- GdSnN (space group P4/nmm), at 0.5 GPa: mBEEF magnetic moment 2.20 μB per atom
- LaFeF6 (space group Fm-3m), -1.6% biaxial strain parallel to (110): r²SCAN magnetic moment 0.62 μB per atom
- ScMnPb (space group P63/mmc): HISS magnetic moment 1.59 μB per atom
- SmRh3C (space group Pm-3m): HSE magnetic moment 1.02 μB per atom
- Cu2CrBr6 (space group R-3), lattice fixed to that of Cu2MoBr6: HLE17 magnetic moment 0.22 μB per atom
- SmYO2Br2 (space group Imma), +0.5% biaxial strain parallel to (001): r2SCAN+D3(BJ) magnetic moment 0.83 μB per atom
- CoPt2Ni (space group C2/m): optB88-vdW magnetic moment 0.84 μB per atom
- FeRh2In (space group R-3m): r2SCAN+rVV10 (remark: not the ground state) magnetic moment 0.00 μB per atom
- Co3N (space group P6322), -2.25% biaxial strain in the (11-20) plane, other dimensions held: GGA-PBEsol magnetic moment 0.54 μB per atom
- MnAu2Ga (space group Fm-3m): WC magnetic moment 0.99 μB per atom
- half-Heusler CoNbSb, lattice fixed to that of CoZnSb: r²SCAN (remark: doubtful: the cells may be in different spin or electronic states, so their differences needn't come from the stated change) magnetic moment 0.32 μB per atom
- RbCrTeS (space group Cm): SCAN magnetic moment 0.75 μB per atom
- ZrWCoSi2 (space group F222): r²SCAN magnetic moment 0.43 μB per atom
- MoZnInF6 (space group P312): GGA-PBEsol magnetic moment 0.33 μB per atom
- Ta3Co2In3 (space group P-62m): HSE magnetic moment 0.31 μB per atom
- Na2Fe2OSe2 (space group I4/mmm): r²SCAN magnetic moment 1.14 μB per atom
- MnCoNiIn (space group F-43m): LDA magnetic moment 1.15 μB per atom
- Cd2Fe3Si (space group R-3m), +0.8% biaxial strain parallel to (0001): mBEEF magnetic moment 1.24 μB per atom
- L21 Co2MnGa, +2% (111) biaxial strain, out-of-plane dimension fixed: vdW-DF-cx magnetic moment 1.03 μB per atom [measured: unstrained Co2MnGa (L21 full Heusler (Cu2MnAl type), Fm-3m): saturation moment per atom 1.012 μB (magnetometry)]
- ZrVN2 (space group Pmma): WC magnetic moment 0.14 μB per atom
- Hf4CoAg (space group P4/mmm): GGA-PBEsol magnetic moment 0.06 μB per atom
- Gd3MoO6 (space group R-3): r²SCAN magnetic moment 2.40 μB per atom
- 1T-manganese diselenide (space group P-3m1), +1.5% biaxial strain parallel to (0001): r²SCAN magnetic moment 1.02 μB per atom [measured: MnSe2 (P-3m1): saturation moment per atom 1.3 μB (monolayer, film, approximate, MBE-grown on GaSe-seeded GaAs)]
- Mn2FeIn (space group F-43m): PBEsol+SOC (remark: not the ground state) magnetic moment 2.18 μB per atom
- Gd3ZrO (space group P-4m2): r²SCAN magnetic moment 0.00 μB per atom
- IrPdO4 (space group Cmmm), +0.75% biaxial strain parallel to (001): GGA-PBEsol magnetic moment 0.11 μB per atom
- MnZn2CoSe4 (space group P-42m), uniaxial strain ∥ [001]: -0.75%: PBEsol+SOC magnetic moment 0.94 μB per atom
- VFe3 (space group Pm-3m): SCAN (remark: doubtful) magnetic moment 1.19 μB per atom
- Ca2ScRuO6 (space group Fm-3m): HSEsol (remark: not the ground state) magnetic moment 0.30 μB per atom
- ZrNbMn2 (space group P4/mmm): r²SCAN magnetic moment 0.14 μB per atom
- corundum vanadium(III) oxide (space group R-3c), -1% biaxial strain parallel to (11-20): GGA-PBEsol magnetic moment 0.43 μB per atom
- InCrO2 (space group R-3m), +0.5% biaxial strain in the (11-20) plane: HSE magnetic moment 0.75 μB per atom